Within DFT-r2SCAN, MgTe (F-43m) is found to have a calculated band gap of 3.1 eV. When it is measured, the band gap is 3.5 eV (quoted in the Experimental column of Table 1).
Within DFT-HSE06, CaPb3Te2Br4 (Pm) is found to have a calculated band gap of 2.7 eV.
MgV$_2$O$_6$ (magnesium metavanadate) (C2/m) (+1.6% biaxial strain in the (001) plane, other dimensions held) was studied in DFT-HSE06 (remark: doubtful: this method may have relaxed the cell to another structure than the given one), where its calculated band gap equals 4.1 eV.
Cs$_3$RbCu$_2$P$_2$ (Pm) (-1.2% biaxial strain in the (100) plane) was studied in DD-RSH-CAM, where its calculated band gap equals 2.0 eV.
Within mBEEF, Ca$_2$SbBr (R-3m) is found to have a calculated band gap of 1.7 eV.
W$_3$S$_2$Se$_4$ (P3m1) was studied in HISS, where its calculated band gap equals 0.0 eV.
Cs2Pd2PtSe4 (Fmmm) (-1.5% biaxial strain in the (010) plane) was studied in AM05, where its calculated band gap equals 1.0 eV.
Within DFT-HSE06, BaSrAg2P2 (P-3m1) is found to have a calculated band gap of 0.8 eV.
Within DFT-HSE06, SrGaPO (P3m1) is found to have a calculated band gap of 2.6 eV.
Within PBEsol+SOC, RhO2F6 (P-1) (at 8 GPa) is found to have a calculated band gap of 0.0 eV.
TiNbIn (I4mm) (on the lattice of HfNbIn) was studied in HSE03, where its calculated band gap equals 0.0 eV.
Within DFT-r2SCAN, LaAuGa$_6$ (P4/mmm) is found to have a calculated band gap of 0.0 eV.
Within DFT-HSE06, InGaZnO$_4$ (indium gallium zinc oxide) (R3m) (+2% biaxial strain in the (0001) plane) is found to have a calculated band gap of 2.9 eV. When unstrained InGaZnO4 (R-3m) is measured, the band gap is 3.27 eV (powder, optical gap).
Sn$_2$Ge$_2$STe$_3$ (Pm) was studied in GW (G0W0@r²SCAN), where its calculated band gap equals 0.7 eV.
8H-carborundum (at 6 GPa) was studied in r²SCAN+D4, where its calculated band gap equals 2.1 eV. Measurements on SiC (8H, P63mc) at ambient pressure find a band gap of 2.86 eV (indirect, exciton gap).
Within HSE06+D3(BJ), ScBi3Se6 (R3m) is found to have a calculated band gap of 1.2 eV.